Cs2RbTaO8 (space group I-42m, No. 121) by DFT (LDA) -> calculated widest DOS gap near the Fermi level EF 3.447 eV, calculated E_gap (HOMO-LUMO) 3.447 eV
HfGe2N4 (space group R3m, No. 160), neutral point defect Ge_Hf (6-fold site), 28-site supercell by HSE06@PBE -> calculated widest DOS gap near the Fermi level EF 2.147 eV, calculated E_gap (HOMO-LUMO) 2.147 eV
ScSi2NbO8 (space group I-4m2, No. 119) by DFT-PBE -> calculated widest DOS gap near the Fermi level EF 2.854 eV, calculated E_gap (HOMO-LUMO) 2.854 eV
24R-silicon carbide (space group R3m, No. 160), point defect Al_Si (site 8 of 8), 4.17% Al substitution by PBE+D3 -> calculated widest DOS gap near the Fermi level EF 1.586 eV, calculated E_gap (HOMO-LUMO) 0.000 eV; vs experiment: undoped SiC (24R, R3m): band gap = 2.73 eV (8 K, exciton energy gap)
GeTiO3, point defect Sb_Ge in a sheet, 25% Sb substitution by DFT-HSE06 -> calculated widest DOS gap near the Fermi level EF 1.615 eV, calculated E_gap (HOMO-LUMO) 0.996 eV, net spin magnetization integrated over the cell 1 μB, largest atomic spin magnetic moment 0.432 μB
Ga4P3As (space group P-4m2), Zn substituting for Ga (next to 2 As and 2 P), 1 in 16 by DFT-PBE -> calculated widest DOS gap near the Fermi level EF 1.231 eV, calculated E_gap (HOMO-LUMO) 0.000 eV; vs experiment: GaP0.75As0.25 (alloy, F-43m): band gap = 2.12 eV (300 K, indirect, single-crystal epitaxial film, optical measurement)
Na4FeO4 (space group P-1), Mg substituting for Na (site 3 of 4), 12.5% Mg by PBE0 (remark: doubtful) -> calculated widest DOS gap near the Fermi level EF 2.364 eV
Ga4SnO8 (space group C2/m), Pb substituting for Ga (4-fold site), 1 in 8 by DFT-PBEsol -> calculated widest DOS gap near the Fermi level EF 0.868 eV, calculated E_gap (HOMO-LUMO) 0.000 eV
SnSi3O8 (space group Cmmm) by DFT-HSE06 -> calculated widest DOS gap near the Fermi level EF 5.646 eV, calculated E_gap (HOMO-LUMO) 5.646 eV
ordered Zr0.5Ti0.5O2 (space group Pnc2, No. 30), neutral point defect Zr_Ti, 24-site supercell by DFT-PBEsol -> calculated widest DOS gap near the Fermi level EF 3.242 eV, calculated E_gap (HOMO-LUMO) 3.242 eV; vs experiment: undoped Zr0.5Ti0.5O2 (alloy, Pbcn): band gap = 3.65 eV (diffuse reflectance at room temperature)
ordered CdS0.25Se0.75 (space group Pm, No. 6), point defect As_Se (site 3 of 3), 8.33% As substitution by DFT-PBE -> calculated widest DOS gap near the Fermi level EF 0.587 eV, calculated E_gap (HOMO-LUMO) 0.000 eV
tin diselenide, neutral point defect V_Sn in a sheet, 36-site supercell by DFT-HSE06 (remark: doubtful) -> calculated widest DOS gap near the Fermi level EF 0.354 eV
GaAl2N3 (space group Cmc21, No. 36), neutral point defect Ga_Al (site 2 of 2), 48-site supercell by DFT-PBEsol -> calculated widest DOS gap near the Fermi level EF 3.212 eV, calculated E_gap (HOMO-LUMO) 3.212 eV; vs experiment: GaAl2N3 (alloy, P63mc): band gap = 4.87 eV (film, optical transmittance and reflectance)
Ga5Al3Se6S2 (space group P3m1, No. 156) by HSE06@PBE -> calculated widest DOS gap near the Fermi level EF 1.692 eV, calculated E_gap (HOMO-LUMO) 1.692 eV
Pb3S2Se (space group Immm) by DFT-HSE06 -> calculated widest DOS gap near the Fermi level EF 0.673 eV, calculated E_gap (HOMO-LUMO) 0.673 eV
InAl5N6 (space group Cm, No. 8), point defect C_N (site 1 of 6), 1/18 substitution by HSE06@PBE -> calculated widest DOS gap near the Fermi level EF 2.277 eV, calculated E_gap (HOMO-LUMO) 1.119 eV, net spin magnetization integrated over the cell 1 μB, largest atomic spin magnetic moment 0.182 μB